{"formula": "CsCl-type NiGa", "case": "constrained to the NiAl lattice", "xc": "SCAN", "density of states within about 0.2 eV of the Fermi level [states/eV per atom]": 0.406, "mean Fermi velocity [10⁵ m/s]": 7.270, "largest spin moment on one atom [μB]": 0.000}
{"formula": "alpha-NiS", "sg": "P63/mmc", "xc": "PBEsol", "density of states within about 0.2 eV of the Fermi level [states/eV per atom]": 0.621, "mean Fermi velocity [10⁵ m/s]": 3.673, "Drude plasma energy (mean over directions) [eV]": 4.681, "Drude plasma energy (in the basal plane) [eV]": 4.042, "Drude plasma energy (along c) [eV]": 5.751, "resistivity times mean free path, ρλ (mean over directions) [10⁻¹⁶ Ω m²]": 10.37}
{"formula": "TaRuCo2", "sg": "No. 123", "xc": "r2SCAN", "density of states within about 0.2 eV of the Fermi level [states/eV per atom]": 0.889, "mean Fermi velocity [10⁵ m/s]": 3.468, "Drude plasma energy (mean over directions) [eV]": 5.029, "Drude plasma energy (in the basal plane) [eV]": 4.730, "Drude plasma energy (along c) [eV]": 5.577, "resistivity times mean free path, ρλ (mean over directions) [10⁻¹⁶ Ω m²]": 7.282}
{"formula": "YRu2Ge2", "sg": "No. 139", "xc": "LDA", "density of states within about 0.2 eV of the Fermi level [states/eV per atom]": 0.554}
{"formula": "Ta2Si", "sg": "No. 140", "case": "external pressure of 16 GPa", "xc": "WC", "density of states within about 0.2 eV of the Fermi level [states/eV per atom]": 0.530}
{"formula": "rhombohedral Sb", "sg": "No. 166", "case": "(0001)-plane biaxial strain: -1%", "xc": "PBE", "remark": "doubtful: the k-mesh, or the interpolation on it, may be too coarse", "density of states within about 0.2 eV of the Fermi level [states/eV per atom]": 0.092}
{"formula": "YCo2Si2", "sg": "No. 139", "xc": "LDA", "density of states within about 0.2 eV of the Fermi level [states/eV per atom]": 0.558}
{"formula": "LuRu2Si2", "sg": "No. 139", "xc": "PBEsol", "density of states within about 0.2 eV of the Fermi level [states/eV per atom]": 0.509, "shear modulus (Hill average) [GPa]": 78.62, "Young's modulus (Hill average) [GPa]": 204.8, "elastic constant C11 [GPa]": 272.9, "elastic constant C12 [GPa]": 124.1, "elastic constant C13 [GPa]": 125.1}
{"formula": "V2AlC MAX phase", "sg": "P63/mmc", "xc": "PBE", "density of states within about 0.2 eV of the Fermi level [states/eV per atom]": 0.572}
{"formula": "MoSi2-type Ti2Pd", "sg": "No. 139", "case": "+1.5% equibiaxial strain in (001), other strain components zero", "xc": "revPBE", "density of states within about 0.2 eV of the Fermi level [states/eV per atom]": 0.698, "mean Fermi velocity [10⁵ m/s]": 3.838, "energy relative to the unstrained cell [meV/atom]": 6.605, "mean in-plane stress, positive in tension [GPa]": 4.234}
{"formula": "TaW3", "sg": "No. 221", "case": "constrained to the TaCo3 lattice", "xc": "revPBE", "density of states within about 0.2 eV of the Fermi level [states/eV per atom]": 0.884, "mean Fermi velocity [10⁵ m/s]": 5.332}
{"formula": "NbRuSi2", "sg": "No. 119", "xc": "PBE", "density of states within about 0.2 eV of the Fermi level [states/eV per atom]": 0.789, "mean Fermi velocity [10⁵ m/s]": 3.809}
{"formula": "AlB2-type NbB2", "sg": "No. 191", "case": "(11-20)-plane biaxial strain: +1%", "xc": "PBE+SOC", "density of states within about 0.2 eV of the Fermi level [states/eV per atom]": 0.354, "mean Fermi velocity [10⁵ m/s]": 8.016}
{"formula": "hcp Hf", "sg": "P63/mmc", "xc": "PBE", "density of states within about 0.2 eV of the Fermi level [states/eV per atom]": 0.781, "mean Fermi velocity [10⁵ m/s]": 4.002}
{"formula": "cubic ZrN", "case": "external pressure of 10 GPa", "xc": "LDA", "density of states within about 0.2 eV of the Fermi level [states/eV per atom]": 0.305, "mean Fermi velocity [10⁵ m/s]": 10.88, "shear modulus (Hill average) [GPa]": 178.6, "Young's modulus (Hill average) [GPa]": 453.1, "elastic constant C11 [GPa]": 715.7, "elastic constant C12 [GPa]": 132.0, "measured": "ZrN (Fm-3m) at ambient pressure: C11 471 GPa (295 K, neutron scattering); ZrN (NaCl type, Fm-3m) at ambient pressure: shear modulus 159 GPa; ZrN (cubic, Fm-3m) at ambient pressure: Young's modulus 500 GPa; ZrN (rock salt, Fm-3m) at ambient pressure: C12 88 GPa"}
{"formula": "L21 HfPd2Al", "xc": "LDA", "density of states within about 0.2 eV of the Fermi level [states/eV per atom]": 0.582, "mean Fermi velocity [10⁵ m/s]": 4.646}
{"formula": "NbC", "sg": "Cmcm", "case": "on the lattice of NbB", "xc": "r2SCAN", "density of states within about 0.2 eV of the Fermi level [states/eV per atom]": 0.538, "mean Fermi velocity [10⁵ m/s]": 5.897, "Drude plasma energy (mean over directions) [eV]": 7.054, "resistivity times mean free path, ρλ (mean over directions) [10⁻¹⁶ Ω m²]": 6.704}
{"formula": "SrCu2Ge2", "sg": "No. 139", "xc": "LAK", "density of states within about 0.2 eV of the Fermi level [states/eV per atom]": 0.306}
{"formula": "NbRe2", "sg": "No. 139", "xc": "rev-vdW-DF2", "density of states within about 0.2 eV of the Fermi level [states/eV per atom]": 0.789, "mean Fermi velocity [10⁵ m/s]": 6.241}
{"formula": "B2 ZnAu", "xc": "RPBE", "density of states within about 0.2 eV of the Fermi level [states/eV per atom]": 0.232, "Drude plasma energy (mean over directions) [eV]": 9.275, "resistivity times mean free path, ρλ (mean over directions) [10⁻¹⁶ Ω m²]": 8.417}
{"formula": "TiAl", "sg": "No. 141", "xc": "LDA", "remark": "doubtful: the average over energy may be far from the value at the Fermi level itself, and can even change the other way", "density of states within about 0.2 eV of the Fermi level [states/eV per atom]": 0.614}
{"formula": "AuCu3-type YIn3", "sg": "No. 221", "xc": "PBEsol", "density of states within about 0.2 eV of the Fermi level [states/eV per atom]": 0.477, "shear modulus (Hill average) [GPa]": 30.43, "Young's modulus (Hill average) [GPa]": 78.59, "elastic constant C11 [GPa]": 100.5, "elastic constant C12 [GPa]": 43.97, "elastic constant C44 [GPa]": 31.97}
{"formula": "Ti2InB", "sg": "P63/mmc", "xc": "PBE", "density of states within about 0.2 eV of the Fermi level [states/eV per atom]": 0.611}
{"formula": "PbPtSeTe", "sg": "No. 160", "xc": "PBEsol", "density of states within about 0.2 eV of the Fermi level [states/eV per atom]": 0.423, "mean Fermi velocity [10⁵ m/s]": 7.194}